## HfV3S5Te3 (P3m1)
SCAN+rVV10 results
near-Fermi-level density of states (DOS, window half-width ≈ 0.4 eV): 0.400 states/eV per atom
spin polarization near the Fermi level: 25.27 %
largest local spin magnetic moment μ$_{spin}$: 1.250 μ_B

## Au2Cu (Cmmm)
LAK results
near-Fermi-level density of states (DOS, window half-width ≈ 0.4 eV): 0.265 states/eV per atom

## Ta6W5Nb (Immm), -0.5% biaxial strain in the (001) plane
r²SCAN results
near-Fermi-level density of states (DOS, window half-width ≈ 0.4 eV): 0.837 states/eV per atom
strain energy: 0.924 meV per atom
mean in-plane stress σ$_{∥}$ (positive = tensile): -1.769 GPa

## triclinic Ag$_{3}$Te$_{6}$BrCl$_{2}$ (P1, No. 1), P = 1.5 GPa
HSE03 results
remark: doubtful: the average over energy may be far from the value at the Fermi level itself, and can even change the other way
near-Fermi-level density of states (DOS, window half-width ≈ 0.4 eV): 0.202 states/eV per atom

## FeRuGa (Amm2)
optPBE-vdW results
near-Fermi-level density of states (DOS, window half-width ≈ 0.4 eV): 0.922 states/eV per atom
spin polarization near the Fermi level: 7.55 %
largest local spin magnetic moment μ$_{spin}$: 2.218 μ_B

## SrLi2SiTe4 (P-421m)
r²SCAN results
remark: doubtful
near-Fermi-level density of states (DOS, window half-width ≈ 0.4 eV): 0.368 states/eV per atom

## tetragonal Ba$_{4}$Hf$_{3}$RuO$_{12}$ (P4/mmm, No. 123)
r²SCAN results
near-Fermi-level density of states (DOS, window half-width ≈ 0.4 eV): 0.105 states/eV per atom
spin polarization near the Fermi level: -72.02 %
largest local spin magnetic moment μ$_{spin}$: 1.582 μ_B

## cubic CoRh$_{2}$S$_{4}$ (Fd$\bar{3}$m, No. 227)
r²SCAN results
near-Fermi-level density of states (DOS, window half-width ≈ 0.4 eV): 0.572 states/eV per atom

## hexagonal Laves phase Mn$_{2}$Co$_{3}$Ge (P6$_{3}$/mmc, No. 194)
r²SCAN results
near-Fermi-level density of states (DOS, window half-width ≈ 0.4 eV): 0.575 states/eV per atom
spin polarization near the Fermi level: -45.22 %
largest local spin magnetic moment μ$_{spin}$: 3.900 μ_B

## monoclinic SnHg$_{2}$STe$_{2}$ (C2/m, No. 12), fixed SnPb$_{2}$STe$_{2}$ cell
MS0 results
near-Fermi-level density of states (DOS, window half-width ≈ 0.4 eV): 0.350 states/eV per atom

## tetragonal V$_{2}$MnPd$_{9}$ (P4/mmm, No. 123)
r²SCAN results
near-Fermi-level density of states (DOS, window half-width ≈ 0.4 eV): 0.888 states/eV per atom
spin polarization near the Fermi level: 36.55 %
Hill-averaged shear modulus G$_{H}$: 73.94 GPa
Young's modulus (Voigt–Reuss–Hill average): 194.1 GPa
single-crystal elastic constant C11: 231.8 GPa
single-crystal elastic constant C12: 147.5 GPa

## orthorhombic Y$_{4}$Sb$_{3}$Bi (Fmmm, No. 69)
LDA results
near-Fermi-level density of states (DOS, window half-width ≈ 0.4 eV): 0.151 states/eV per atom

## trigonal NiGe$_{4}$ (P3$_{1}$21, No. 152)
WC results
near-Fermi-level density of states (DOS, window half-width ≈ 0.4 eV): 0.380 states/eV per atom

## TaTe2 (Pa-3)
HSE06+D3(BJ) results
near-Fermi-level density of states (DOS, window half-width ≈ 0.4 eV): 0.768 states/eV per atom
energy relative to the 1T phase: 427.6 meV per atom

## monoclinic MoW$_{5}$Ir$_{4}$Ni$_{2}$ (Cm, No. 8), (001) plane strained biaxially by -1.2%
PBEsol results
near-Fermi-level density of states (DOS, window half-width ≈ 0.4 eV): 0.728 states/eV per atom
strain energy: 5.863 meV per atom
mean in-plane stress σ$_{∥}$ (positive = tensile): -5.671 GPa

## manganese aluminum boride MAB phase, magnetic configuration: parallel
HSE03 results
near-Fermi-level density of states (DOS, window half-width ≈ 0.4 eV): 0.147 states/eV per atom
spin polarization near the Fermi level: 55.02 %
largest local spin magnetic moment μ$_{spin}$: 0.598 μ_B
experiment: Mn2AlB2 (Cmmm): ordered moment 0.71 μB (for Mn, 1.6 K, neutron powder diffraction)